{"compound": "Cd1 Li2 O4 Si1", "space_group": "C2221, #20", "system": "uniaxial [001] strain of +1.5%", "observed": "unstrained Cd1 Li2 O4 Si1 (Pnma): volume 11.11 Å³/atom (diffraction)", "method": "GGA-PBE", "mean atomic volume [Å^3/atom]": 12.1}
{"compound": "MgPb2SSe2", "space_group": "P-3m1", "method": "LDA", "mean atomic volume [Å^3/atom]": 24.0}